First-principles data

r2SCAN gives NiPt (Pm-3m) a density of states within about 0.2 eV of the Fermi level of 1.421 states/eV per atom.
vdW-DF-C09 predicts that In2GaSe4 (P3m1) has a density of states within about 0.2 eV of the Fermi level of 0.439 states/eV per atom.
r2SCAN gives La2RuScO6 (I4/m) a density of states within about 0.2 eV of the Fermi level of 0.127 states/eV per atom, a spin polarisation near the Fermi level of -99.56 % and a largest spin moment on one atom of 0.816 μB.
PBE predicts that antiperovskite ZnCNi3 has a volume of 11 Å³ per atom.
PET-OMAD-S (machine-learned potential) gives Nb3Mo3PtAl (R3) (remark: without LO-TO splitting) a top optical phonon of 313 cm⁻¹.
PBE predicts that C49-titanium disilicide (biaxially strained by +1% in the (010) plane) has a density of states within about 0.2 eV of the Fermi level of 0.279 states/eV per atom, an energy relative to the unstrained cell of 2.876 meV/atom and a mean in-plane stress, positive in tension of 3.280 GPa.
PBE predicts that HfW5N6 (P-31m) has a volume of 10 Å³ per atom.
r2SCAN predicts that LiVSe2 (R-3m) (at 6 GPa) has a density of states at the Fermi level of 0.455 states/eV per atom, a mean Fermi velocity of 1.425 10⁵ m/s, a spin polarisation near the Fermi level of 100 % and a largest spin moment on one atom of 1.818 μB.
LDA gives K3TaO8 (I-42m) ((001) in-plane biaxial strain of +1.5%, no out-of-plane cell relaxation) a mean electron mass of 1.43 electron masses.
LDA predicts that a 2D form of BiSbTe3 has a lowest optical phonon at the zone centre (negative if imaginary) of 44.20 cm⁻¹.
PBEsol gives Mg2CdZnS4 (C2/m) (remark: without LO-TO splitting) a top optical phonon of 306 cm⁻¹.
r²SCAN0 predicts that ScBiO2Te (I4mm) (biaxially strained by -1% in the (110) plane) has a calculated band gap of 2.1 eV.
GFN1-xTB (tight binding) predicts that ordered MoS1.5Se0.5 (P-3m1) ((0001) in-plane biaxial strain of +3%, no out-of-plane cell relaxation) (remark: doubtful: it relaxed to a cell whose proportions differ from the given one's by over 8%) has a mean electron mass of 0.84 electron masses.
PBEsol predicts that PbSi5C3Ge3 (Cm) has a density of states within about 0.4 eV of the Fermi level of 0.202 states/eV per atom.
AM05 predicts that CaRuO3 (calcium ruthenium trioxide) (I4/mcm) (with the lattice vectors of SrRuO3) has a net moment of 0.2 μB per atom.
LDA predicts that ordered TiSi0.5Sn0.5 (Pmmm) (with the lattice vectors of Ti2SiGe) has a density of states within about 0.2 eV of the Fermi level of 0.602 states/eV per atom.
rev-vdW-DF2 gives InBNAs (P3m1) (at 0.5 GPa) a density of states within about 0.2 eV of the Fermi level of 0.382 states/eV per atom.
PBEsol gives InGe (F-43m) a volume of 29 Å³ per atom.
PET-OMat-S+D3(BJ) (machine-learned potential) predicts that ZnHgSTe (Pmm2) ([100]–[001] shear strain: +4.5%) has an energy relative to the unstrained cell of 4.163 meV/atom and a shear stress of 1.113 GPa.
SevenNet-0 (machine-learned potential) gives Ag2ZnPbS4 (I-42m) an energy of formation of -0.3 eV per atom.
SevenNet-0 (machine-learned potential) gives NbWO5 (Pmmm) a volume of 14 Å³ per atom.
PBEsol predicts that Bi2Al4O9 (Pbam) (-0.75% biaxial strain in the (001) plane) has a hole mass (harmonic mean over directions) of 1.892 m_e, an energy relative to the unstrained cell of 1.184 meV/atom and a mean in-plane stress, positive in tension of -1.805 GPa.
r2SCAN gives ordered Si0.5Sn0.5 (P63/mmc) (remark: doubtful: it includes the strain energy of another functional's geometry) an energy relative to the Cm structure of 336.2 meV/atom.
Stillinger-Weber (force field) predicts that Hg6SSe5 (R3) has a shear modulus (Hill average) of 19.62 GPa, a Young's modulus (Hill average) of 52.50 GPa, an elastic constant C11 of 81.74 GPa, an elastic constant C12 of 42.27 GPa, an elastic constant C13 of 38.26 GPa and an elastic constant C33 of 85.70 GPa.
LAK gives Mo2As2O (R-3m) a calculated band gap of 0.0 eV.
PBEsol predicts that CsVBr3 (P63/mmc) (biaxially strained by +3% in the (10-10) plane) (remark: not the ground state) has a net moment of 0.6 μB per atom.
PET-OMAD-S (machine-learned potential) gives In2AlAs3 (P-3m1) an energy of formation of -0.1 eV per atom.
PET-MAD-S 1.6 (machine-learned potential) predicts that eitelite Na2MgC2O6 has a volume of 10 Å³ per atom. As measured, it has a volume of 10.54 Å³/atom (diffraction).
PBE gives TaHfWC3 (I4mm) (with the lattice vectors of TaNbWC3) a density of states within about 0.2 eV of the Fermi level of 0.333 states/eV per atom, a Drude plasma energy (mean over directions) of 6.083 eV, a Drude plasma energy (in the basal plane) of 6.798 eV, a Drude plasma energy (along c) of 4.310 eV, a resistivity times mean free path, ρλ (mean over directions) of 9.591 10⁻¹⁶ Ω m² and a resistivity times mean free path, ρλ (in the basal plane) of 7.870 10⁻¹⁶ Ω m².
PBE+D3(BJ) predicts that PtSSe (P3m1) (P3m1 chemical order, 60% hetero-pairs) has a density of states within about 0.4 eV of the Fermi level of 0.197 states/eV per atom.
HSE06@PBE gives PbCl2-type barium chloride (biaxially strained by +0.75% in the (100) plane) a calculated smallest direct gap of 6.372 eV.
WC gives LiAu3 (I4/mmm) (biaxially strained by +0.75% in the (001) plane) a volume of 16 Å³ per atom. As measured, unstrained LiAu3 (Pm-3m) has a volume of 15.68 Å³/atom (diffraction).